First-principles data

With r²SCAN, we obtain for Li6Ba2MgO6 (space group R-3) a bulk modulus of 79 GPa.
With PBEsol, we obtain for normal spinel dimagnesium titanate (space group Fd-3m, no. 227) a bulk modulus of 160 GPa. Experimentally, Mg2TiO4 (Fd-3m) has a bulk modulus of 148 GPa (cubic inverse spinel, powder, 300 K, high-pressure XRD).
With r2SCAN+rVV10, we obtain for the potassium tantalum molybdenum selenide KTaMo2Se6 (space group P-62m, no. 189) a bulk modulus of 39 GPa.
Calculations on Cs5Cd4As2Te2I3 (space group Pmmm) with r2SCAN+rVV10 yield a bulk modulus of 20 GPa.
With r²SCAN, we obtain for La3Pd4Zn7 (space group C2/m) a bulk modulus of 89 GPa.
With r2SCAN+rVV10, we obtain for the potassium beryllium tin selenide K2BeSnSe4 (space group I-42m, no. 121) a bulk modulus of 30 GPa.
Calculations on Sr2Sc2GeO3 (space group P4/nmm, no. 129) with r²SCAN yield a bulk modulus of 76 GPa.
With LDA, we obtain for the cobalt nickel silicide Co3NiSi8 (space group Pm-3m, no. 221) a bulk modulus of 200 GPa.